Simulation summary

According to PBEsol, CaAu4Ag2 (I4/mmm) has a formation energy per atom of -0.33 eV/atom. At the HSE06 level, Si2SeO3 (C2) shows a calculated bandgap of 5.16 eV. At the HISS level, Ba2SrMn2O8 (R-3m) shows a transverse elastic wave velocity in the polycrystal of 2.624 km s⁻¹ and a Debye temperature derived from elastic moduli of 355.3 K. According to HISS, BiSrCsBr6 (P312) (under biaxial strain of -1.6% in the (11-20) plane) has a calculated bandgap of 4.78 eV. At the HSE06 level, Al2O3 (Pnma) shows a calculated min. direct gap of 5.511 eV. As measured, Al2O3 (R-3c) has a band gap of 8.8 eV. According to r²SCAN, CsNaLiTaS4 (I-4) (at 4 GPa) has a relative volume variation of -11.62 %. According to PBEsol, HfYGe (P4/nmm) has a min. optical phonon freq. at Γ (imag. as negative) of 102.6 cm^-1, a phonon-limited basal-plane resistivity at 300 K of 41.97 μΩ-cm, a ρph(300 K) along c of 157.9 μΩ-cm, a dimensionless electron–phonon coupling λel-ph of 0.419 and a conduction-electron mean free path at 300 K of 3.485 nm. According to PBEsol, SnCd2S2Te (P3m1) (remark: without LO-TO splitting) has a highest-frequency Γ mode without LO–TO splitting of 267 cm^-1. According to PBEsol, SnNiAg2S4 (Fmm2) has a calculated density of 5.139 g cm⁻³, a mean NN distance of 2.287 Å, a lattice parameter a of 7.652 Å, a cell length b of 7.653 Å, a c-axis lattice parameter of 11.51 Å and an average of the 4 shortest interatomic distances from the Ni site of 2.174 Å. According to LAK, PdTiGe (P-62m) (remark: doubtful: it includes the strain energy of another functional's geometry) has a formation energy per atom of -0.57 eV/atom. According to MACE-MPA-0 (machine-learned potential), AuCuRb2C4 (Pmmm) (pressurized to 1.5 GPa) has a volume per atom of 23.5 A^3/atom. At the PET-OMat-S (machine-learned potential) level, CoNiHg2 (P4/mmm) (remark: not the ground state) shows a min. optical phonon freq. at Γ (imag. as negative) of 80.18 cm^-1.